First-principles data

hexagonal gadolinia, -0.5% (0001) biaxial strain by DFT-PBEsol => lattice parameter along the a axis 3.687 angstrom, c 5.868 angstrom, volumetric mass density 8.713 g/cm3, average nearest-neighbor distance 2.292 angstrom, distance from gadolinium to the closest atom in its first coordination shell 2.221 angstrom, largest Gd–ligand distance in the first coordination shell 2.576 angstrom [measured: unstrained Gd2O3 (Ia-3): density = 7.47 g/cm³]
ZrFe<sub>6</sub>Ge<sub>6</sub> (space group P6/mmm, No. 191), ferromagnetic by DFT-r2SCAN => density of electronic states g(E) within roughly 0.4 eV on either side of the Fermi level 0.472 states/eV per atom, spin polarisation near the Fermi level -20.19 %, highest spin magnetic moment among all atomic sites 2.520 Bohr magnetons [measured: ZrFe6Ge6 (P6/mmm): ordered moment = 1.96 μB (for Fe, 2 K, powder neutron diffraction)]
HgZnSeTe (space group R3m) by rSCAN => volume per atom 28.9 Å^3/atom
Al<sub>2</sub>SiO<sub>5</sub> (space group C2/c, No. 15) by DFT-PBEsol => theoretical electronic band gap 5.34 eV [measured: Al2SiO5 (Pnma): band gap = 9.1 eV (single crystal, XPS valence edge plus core-level electron energy loss onset)]